Within DFT (r2SCAN), 4H-germanium carbide (space group #186) (biaxially strained by -1% in the (0001) plane) is found to have a lattice parameter a of 3.195 Å, a unit cell dimension c of 10.60 Å, a density ρ of 5.998 g/cc, a mean nearest-neighbour (NN) spacing of 1.962 Å, a shortest C–X distance (X in the first shell) of 1.962 Å and a maximum first-shell C–neighbour separation r_max of 1.986 Å. C7 Ge1 Si4 (space group #174) was studied in PBE+D3(BJ), where its lattice parameter a equals 5.218 Å, its unit cell dimension c equals 6.585 Å, its density ρ equals 2.877 g/cc and its mean nearest-neighbour (NN) spacing equals 1.672 Å. When Ag1 F1 S1 Sr1 (P4/nmm) is measured, a = 4.059 Å. Within DFT (PBEsol), Ag1 F1 S1 Sr1 (space group #129) is found to have a lattice parameter a of 4.040 Å, a unit cell dimension c of 8.914 Å, a density ρ of 5.629 g/cc, a mean nearest-neighbour (NN) spacing of 2.554 Å, a shortest F–X distance (X in the first shell) of 2.464 Å and a maximum first-shell F–neighbour separation r_max of 2.464 Å. Within DFT (PBE), Hf1 Ni9 V2 (space group #166) is found to have a lattice parameter a of 5.090 Å and a unit cell dimension c of 18.87 Å.